Computed values

crystal & symmetry & system & method & remark & result & experimental value \\
\hline
RaSn$_3$O$_4$ & P$\bar{6}$2c, No. 190 & - & HSE06 & - & calculated smallest valence-to-conduction band separation at the same k-point 2.58 eV; bandgap calculated with spin–orbit coupling (SOC) 2.56 eV & - \\
AgBi$_{15}$Ge$_{16}$Te$_{48}$ & C2, No. 5 & - & r2SCAN+rVV10 & - & bulk elastic modulus 24 GPa & - \\
ScCo$_2$ & Fd$\bar{3}$m, No. 227 & - & r2SCAN & - & ρ$_{calc}$ 6.62 g/cc; energy relative to competing phases -49 meV/atom; cohesive energy 4.75 eV atom⁻¹; DOS at the Fermi level 0.98 per eV per atom & - \\
CaHg$_2$ & P6/mmm, No. 191 & - & r2SCAN+rVV10 & metallic, and in good metals electrons carry most of the heat & electronic part of the thermal conductivity (WF law, r2SCAN, 300 K) 30.00 W/m·K; Debye velocity v$_D$ 1.63 km/s; longitudinal sound velocity along the fastest direction 3.42 km/s; minimum acoustic velocity v$_{min}$ over all propagation directions 1.22 km/s; polycrystalline acoustic impedance 28.1 MRayl; Cahill minimum thermal conductivity κ$_{min}$ at 300 K 0.37 W/m·K & - \\
MnV$_2$O$_5$ & Cmcm, No. 63 & - & r2SCAN+rVV10 & - & bulk elastic modulus 111 GPa & - \\
Mg$_7$HgZn$_{16}$S$_{24}$ (12$\bar{1}$) surface & Pm, No. 6 & - & r2SCAN & - & surface energy per unit area 0.53 J/m² & - \\
NdCuS$_2$ & P2$_1$/c, No. 14 & $\mathrm{V_{S}}$ (q = 0) & r2SCAN+rVV10 & 4f moments left out & vacancy-induced change in total magnetic moment 0.00 μ_B & - \\
Ga2Te5 & I4/m & - & the study of doping limits (r2SCAN, against HSE06's band edges) & - & n-type Fermi-level pinning position below the conduction band edge 0.38 eV; p-type Fermi level limit above E$_v$ 0.14 eV; doping limit (lesser of n-type and p-type) 0.14 eV & - \\
Ba24Sr11YbO36 & Pmm2 & - & r2SCAN & the magnetic order is undecided & magnetization M 0.00 μ_B/atom & - \\
YMn2GeC & Cmcm & - & r2SCAN & - & ρ$_{calc}$ 6.26 g/cc; energy relative to competing phases 33 meV/atom; cohesive energy 4.87 eV atom⁻¹; DOS at the Fermi level 0.46 per eV per atom & - \\
BaSiN$_2$ & Cmce, No. 64 & - & an estimate of Ce³⁺'s light (PBEsol ΔSCF and a learned potential's force constants) & - & estimated Stokes shift of the Ce³⁺ emission 0.35 eV; estimated bandwidth of each component of the Ce³⁺ emission doublet at 300 K 240 meV & - \\
Ba3Mn2O8 & R-3m & - & r2SCAN+U & - & ρ$_{calc}$ 5.33 g/cc; energy relative to competing phases 0 meV/atom & density 5.25 g/cm³ \\